Crystal; Space group; Case; Theory; Remark; Maximum zone-center phonon frequency (no LO-TO splitting) [cm⁻¹]; expt.
zircon-type HfO4Si; -; -; r²SCAN; without LO-TO splitting; 1026; highest zone-centre phonon = 1018 cm⁻¹ (Raman spectroscopy)
B2HfRu2; No. 139; P = 12 GPa; r²SCAN; without LO-TO splitting; 614; -
GaInLi2O4; No. 82; P = 12 GPa; PET-OMat-S+D3(BJ) (machine-learned potential); without LO-TO splitting; 671; -
Ba3Sc2S6; I4/mmm; -; PET-OMat-S (machine-learned potential); without LO-TO splitting; 397; -
Cu2MgTe4V; No. 121; -; r²SCAN; without LO-TO splitting; 272; -
B2La2NiPdRh4; No. 139; [001] axis strained uniaxially by -1.5%; r²SCAN; without LO-TO splitting; 606; -
ordered MgAs0.5P3.5; No. 1; +1% equibiaxial strain in (001); r²SCAN; without LO-TO splitting; 477; -
Cd2MgS4Zn; No. 111; -; r²SCAN; without LO-TO splitting; 341; -
SnSi3; R-3m; +3% biaxial strain in the (0001) plane; PBEsol; without LO-TO splitting; 463; -
Ta2Zr3; Fmmm; -; MACE-MPA-0 (machine-learned potential); without LO-TO splitting; 136; -
CaCd2Te4Zn; No. 160; -; PET-MAD-S 1.6 (machine-learned potential); without LO-TO splitting; 225; -
Al3As4GaO4Zn4; No. 1; -; r²SCAN; without LO-TO splitting; 641; -
Co2Pt2CuAl; P4mm; -; MACE-MPA-0 (machine-learned potential); without LO-TO splitting; 269; -
Sc2HfIr2; P-3m1; -; PBEsol; without LO-TO splitting; 258; -
Ir2TaZr5; No. 115; -; PBEsol; without LO-TO splitting; 265; -
LaLuNb2O8; Cm; -; PBEsol; without LO-TO splitting; 849; -